Calculated properties

[GGA-PBE] RbMnAs in P4/nmm: atomic volume = 33.6 Å³ per atom
[r²SCAN] LiAuF4 in C2/c: atomic volume = 12.8 Å³ per atom; vs experiment: volume 12.22 Å³/atom (diffraction)
[r²SCAN] ordered Ba0.5Ca0.5Mg2P2 in P-3m1: atomic volume = 23.3 Å³ per atom
[GGA-PBE] LuScAs in P4/nmm: atomic volume = 21.4 Å³ per atom
[HSE] monoclinic Gd2O3 in C2/m: atomic volume = 14.5 Å³ per atom; vs experiment: Gd2O3 (Ia-3): volume 15.80 Å³/atom (293 K, diffraction)
[r2SCAN+rVV10] Mg2PCl in I-42d: atomic volume = 24.6 Å³ per atom
[GGA-PBE] CaFeO2Cl in C2/m: atomic volume = 16.5 Å³ per atom; vs experiment: volume 16.21 Å³/atom (diffraction)
[r2SCAN+U] Sr2CoFeO6 in P42/mnm: atomic volume = 11.4 Å³ per atom
[r2SCAN+rVV10] Y(OH)F2·H2O in C2/m: atomic volume = 9.2 Å³ per atom
[r2SCAN+rVV10] AgHg2O2F in C2/m: atomic volume = 17.0 Å³ per atom
[r²SCAN] Na2BeCl4 in Fddd: atomic volume = 23.1 Å³ per atom
[r²SCAN] Sr2YNbO6 in I4mm: atomic volume = 14.6 Å³ per atom; vs experiment: Sr2YNbO6 (P21/c): volume 14.05 Å³/atom (293 K, diffraction)
[r2SCAN+U] CsRbVO3 in Amm2: atomic volume = 18.3 Å³ per atom
[r2SCAN+rVV10] LiLu2Sb3 in P63/mmc: atomic volume = 26.6 Å³ per atom
[r²SCAN] Y12Os2Cu2Ag3 in Immm: atomic volume = 25.9 Å³ per atom
[HSE] PbMg2F6 in P4/mmm: atomic volume = 13.8 Å³ per atom
[r2SCAN+rVV10] LiBiTe2 in P63mc: atomic volume = 29.3 Å³ per atom
[r2SCAN+rVV10] CsAgP2S6 in C2: atomic volume = 25.3 Å³ per atom
[r2SCAN+U] NiRuCl6 in R-3: atomic volume = 20.7 Å³ per atom
[r2SCAN+U] Mn5CrO8 in C2/m: atomic volume = 11.1 Å³ per atom
[r2SCAN+rVV10] NiPtZn2 in Pbcm, NM calculation: atomic volume = 13.0 Å³ per atom
[r2SCAN+rVV10] Cs3KCl4 in P4/mmm: atomic volume = 35.1 Å³ per atom
[r²SCAN] Mn3Fe2B2 in C2/c: atomic volume = 10.5 Å³ per atom
[r²SCAN] NaSr2Zn2N3 in I4/mmm: atomic volume = 18.2 Å³ per atom